DFT results

crystal	symmetry	case	method	volume [A^3/atom]	expt.
LiMnO2 (lithium manganese oxide)	Fddd	-2.25% isotropic strain within the (001) plane	PBEsol	8.9	unstrained LiMnO2 (Pmmn): volume 9.26 Å³/atom (diffraction)
Ge5Si3	Cm	+3% isotropic strain within the (001) plane	Tersoff (force field)	22.5	-
PtNi3Ga4	R3	+1.5% biaxial strain in the (0001) plane	PET-MAD-S 1.6 (machine-learned potential)	13.2	-
NbP	I41md	+3% biaxial strain in the (001) plane	PBEsol	16.1	-
Si2GeO6	C2	-	rigid-ion Morse (force field)	13.7	-
Li-Al compound Li3Al2	R-3m	-	PET-MAD-S 1.6 (machine-learned potential)	16.4	-
LaLuAl2O6 (lanthanum lutetium aluminum oxide)	P4/mmm	-	RPBE	10.8	-
α-CsSO2F	-	-	PBEsol	21.9	-
SnSiO4	Pc	-	MACE-MPA-0 (machine-learned potential)	16.3	-
α-Al2O3	R-3c	-1.2% isotropic strain within the (0001) plane	PBE	8.6	unstrained Al2O3 (R-3c): volume 8.50 Å³/atom (diffraction)
Mg3Al2O6	R3m	-0.8% biaxial strain in the (0001) plane	PET-MAD-S 1.6 (machine-learned potential)	10.3	-
Zr3Co2Ni2Si5 (zirconium cobalt nickel silicide)	Pmm2	-	MACE-MPA-0 (machine-learned potential)	15.8	-
SeS2	C2	-	PBE+D3(BJ)	23.7	-
MgZn3Cd2O6 (magnesium zinc cadmium oxide)	Cm	+2% isotropic strain within the (100) plane	PBE	14.0	-
GaSb-I	-	-	PBEsol	28.6	-
WReTe4 (tungsten rhenium telluride)	P-6m2	under 6 GPa pressure	r²SCAN+rVV10	23.3	-